DFT-PBEsol run on Sn2CGe in P-4m2 finished: single-crystal elastic constant C13 = 57.96 GPa, single-crystal elastic constant C33 = 120.1 GPa, single-crystal elastic constant C44 = 50.20 GPa
DFT-PBE run on hcp In finished: single-crystal elastic constant C13 = 27.76 GPa, single-crystal elastic constant C33 = 44.70 GPa, single-crystal elastic constant C44 = 1.89 GPa, Poisson's ratio (Voigt–Reuss–Hill average) = 0.450, longitudinal sound velocity vl (polycrystalline) = 2.381 km/s, S-wave velocity of the polycrystalline material = 0.718 km/s; vs expt.: In (I4/mmm): Poisson's ratio = 0.4498 (293 K), longitudinal speed of sound = 2.56 km/s (polycrystal, 293 K), transverse speed of sound = 0.91 km/s
DFT-PBE run on ordered Cd0.75Zn0.25Te in P3m1 finished: single-crystal elastic constant C13 = 23.08 GPa, single-crystal elastic constant C33 = 69.55 GPa, single-crystal elastic constant C44 = 12.46 GPa
DFT-PBEsol run on NbHfCN in P4/mmm, in the TiNbCN lattice finished: single-crystal elastic constant C13 = 153.5 GPa, single-crystal elastic constant C33 = 1027 GPa, single-crystal elastic constant C44 = 183.0 GPa, Poisson's ratio (Voigt–Reuss–Hill average) = 0.259, longitudinal sound velocity vl (polycrystalline) = 8.020 km/s, S-wave velocity of the polycrystalline material = 4.571 km/s
DFT (LDA) run on PdBr2 in R-3m, in the NiBr2 lattice finished: single-crystal elastic constant C13 = 37.31 GPa, single-crystal elastic constant C33 = 53.57 GPa, single-crystal elastic constant C44 = 7.16 GPa, Poisson's ratio (Voigt–Reuss–Hill average) = 0.406
DFT-PBE run on YSc2InN4 in I-4m2 finished: single-crystal elastic constant C13 = 108.4 GPa, single-crystal elastic constant C33 = 307.8 GPa, single-crystal elastic constant C44 = 130.3 GPa, Poisson's ratio (Voigt–Reuss–Hill average) = 0.225, longitudinal sound velocity vl (polycrystalline) = 7.610 km/s, S-wave velocity of the polycrystalline material = 4.533 km/s
DFT-PBEsol run on LiBSiS4 in I-4 finished: single-crystal elastic constant C13 = 42.24 GPa, single-crystal elastic constant C33 = 66.57 GPa, single-crystal elastic constant C44 = 37.53 GPa, Poisson's ratio (Voigt–Reuss–Hill average) = 0.280, longitudinal sound velocity vl (polycrystalline) = 5.962 km/s, S-wave velocity of the polycrystalline material = 3.298 km/s
AM05 run on Ba2ScTaO6 in P4/mmm finished: single-crystal elastic constant C13 = 81.39 GPa, single-crystal elastic constant C33 = 273.9 GPa, single-crystal elastic constant C44 = 94.91 GPa, Poisson's ratio (Voigt–Reuss–Hill average) = 0.231, longitudinal sound velocity vl (polycrystalline) = 6.464 km/s, S-wave velocity of the polycrystalline material = 3.823 km/s
DFT (r2SCAN) run on AlInGa2O6 in P-3m1 finished: single-crystal elastic constant C13 = 129.9 GPa, single-crystal elastic constant C33 = 332.3 GPa, single-crystal elastic constant C44 = 107.8 GPa, Poisson's ratio (Voigt–Reuss–Hill average) = 0.330, longitudinal sound velocity vl (polycrystalline) = 7.337 km/s, S-wave velocity of the polycrystalline material = 3.697 km/s
DFT-PBEsol run on TiSiC2 in R3m finished: single-crystal elastic constant C13 = 102.2 GPa, single-crystal elastic constant C33 = 372.2 GPa, single-crystal elastic constant C44 = 23.70 GPa, Poisson's ratio (Voigt–Reuss–Hill average) = 0.348
DFT-PBEsol run on HfSiC2 in P6_3mc finished: single-crystal elastic constant C13 = 127.7 GPa, single-crystal elastic constant C33 = 267.7 GPa, single-crystal elastic constant C44 = 29.91 GPa, Poisson's ratio (Voigt–Reuss–Hill average) = 0.354, longitudinal sound velocity vl (polycrystalline) = 5.809 km/s, S-wave velocity of the polycrystalline material = 2.764 km/s
DFT-PBE run on PtAu in R-3m finished: single-crystal elastic constant C13 = 133.6 GPa, single-crystal elastic constant C33 = 243.4 GPa, single-crystal elastic constant C44 = 25.21 GPa
PBE+D3(BJ) run on AlYO3 in P3m1 finished: single-crystal elastic constant C13 = 57.77 GPa, single-crystal elastic constant C33 = 73.36 GPa, single-crystal elastic constant C44 = 51.83 GPa, Poisson's ratio (Voigt–Reuss–Hill average) = 0.316, longitudinal sound velocity vl (polycrystalline) = 5.739 km/s, S-wave velocity of the polycrystalline material = 2.977 km/s; vs expt.: AlYO3 (Pnma): longitudinal speed of sound = 8.13 km/s (at room temperature, from the elastic moduli and density); AlYO3 (perovskite structure, Pnma): transverse speed of sound = 4.57 km/s (polycrystal)
DFT-PBE run on Sn2Na2O3 in R-3m finished: single-crystal elastic constant C13 = 9.94 GPa, single-crystal elastic constant C33 = 71.89 GPa, single-crystal elastic constant C44 = 13.97 GPa, Poisson's ratio (Voigt–Reuss–Hill average) = 0.245, longitudinal sound velocity vl (polycrystalline) = 3.976 km/s, S-wave velocity of the polycrystalline material = 2.311 km/s
DFT-PBEsol run on ordered SnZr0.5Hf0.5O3 in R3m finished: single-crystal elastic constant C13 = 77.24 GPa, single-crystal elastic constant C33 = 143.6 GPa, single-crystal elastic constant C44 = 43.13 GPa
DFT-PBEsol run on ordered Zn0.5Hg0.5S in P-4m2 finished: single-crystal elastic constant C13 = 60.22 GPa, single-crystal elastic constant C33 = 89.37 GPa, single-crystal elastic constant C44 = 32.85 GPa, Poisson's ratio (Voigt–Reuss–Hill average) = 0.349, longitudinal sound velocity vl (polycrystalline) = 4.018 km/s, S-wave velocity of the polycrystalline material = 1.935 km/s